## ordered WGe0.5Si1.5, film, in (010) orientation,, about 12 Å thick ({110} on the underlying tetragonal axes), with Pd for the outermost Ge
PBEsol results
calculated E_g: 0.00 eV

## WMo3TeS4Se3 (space group Pm)
GW (G0W0@PBE) results
calculated E_g: 1.18 eV

## rutile MgF2 (space group P42/mnm), (110) surface, 6.5 Å film
HSE06@PBE results
calculated E_g: 8.30 eV
measured: bulk MgF2 (P42/mnm): optical gap = 11.8 eV (single crystal, approximate one-photon absorption edge)

## Sc2F3Br3 (space group R3), sheet, 5 layers
PBE+D3(BJ) results
calculated E_g: 0.19 eV

## InGa2N3 (space group Cmc21)
PBEsol results
calculated E_g: 1.00 eV

## Fe2CoPt2MnNi2 (space group C2/m)
RPBE results
calculated E_g: 0.00 eV

## ordered Mg0.75Zn0.25O (space group R-3m)
HSEsol results
calculated E_g: 5.09 eV

## Ag2Mg4Ga2Se7S (space group Pm)
HSE06@PBE results
calculated E_g: 2.60 eV

## γ-triphosphorus pentanitride
PBEsol results
calculated E_g: 2.54 eV
measured: P3N5 (amorphous): optical gap = 5.1 eV (film, approximate value)

## TiVSiGe (space group Cm)
LDA results
calculated E_g: 0.00 eV

## ordered Ge0.5Si0.5O2 (0 0 1) surface (space group P2/c), 7.0 Å film
HSE06@PBE results
calculated E_g: 4.80 eV

## CaHfO2F2 (space group R3m)
HSE06@PBE results
calculated E_g: 7.53 eV

## TaN, (10-10) film, about 8 Å thick, with Ru for the outermost Ta
revPBE results
calculated E_g: 0.00 eV

## TiTaAl4 (1 0 0) surface (space group P2/m), 12.1 Å film
r2SCAN results
calculated E_g: 0.00 eV

## Sn3SiC4 (space group P3m1)
PBEsol results
calculated E_g: 0.00 eV

## Sn2Ge2Te5Se3, sheet
HSE06 results
calculated E_g: 0.00 eV

## ScCu2GaO4 (space group P-3m1), (11-20) surface, 6.2 Å film
r2SCAN results
calculated E_g: 1.34 eV

## β-Ge3N4 (space group P63/m), (0001) surface, 6.2 Å film
HSE06@PBE results
calculated E_g: 2.18 eV

## InGaAl2Se2S4 (space group Pm)
HSE06 results
calculated E_g: 1.77 eV

## zinc-blende GaSb (space group F-43m)
PBE0 results
calculated E_g: 1.26 eV
measured: band gap = 0.72 eV (sphalerite, at Γ)

## CsCl-type thallium(I) iodide (1 1 0) surface (space group Pm-3m), 11.9 Å film
HSE06@PBE results
calculated E_g: 2.44 eV
measured: bulk TlI (Cmcm): band gap = 2.87 eV (single crystal, 2 K, polarised reflectance)

## BAlN2 (space group Pmn21)
PBEsol results
calculated E_g: 4.00 eV

## SnSi2O6 (0 0 1) surface (space group C2/c), 10.2 Å film
HSE06@PBE results
calculated E_g: 3.04 eV

## Nb2WMo2 (1 1 0) surface (space group C2/m), 12.7 Å film
PBE results
calculated E_g: 0.00 eV

## LiNbO3-type lithium tantalate
r2SCAN results
calculated E_g: 4.36 eV
measured: band gap = 4.7 eV

## Be5CdO6 (space group Cm)
HSE06@PBE results
calculated E_g: 4.20 eV

## TiSnO4 (space group I-4m2)
PBE results
calculated E_g: 2.31 eV

## ZrCl4 (space group P2/c)
HSE06@PBE results
calculated E_g: 5.15 eV

## Ir2SbAsS2 (0 0 1) surface (space group P21), 17.7 Å film
PBEsol results
calculated E_g: 0.42 eV

## MnFe (space group P4/mmm)
LDA results
remark: doubtful
calculated E_g: 0.00 eV

## Mg2Zn2Te3Se (space group R3m)
HSE06 results
calculated E_g: 1.66 eV

## Sn2GeW3O15 (space group Cm)
r2SCAN results
calculated E_g: 2.40 eV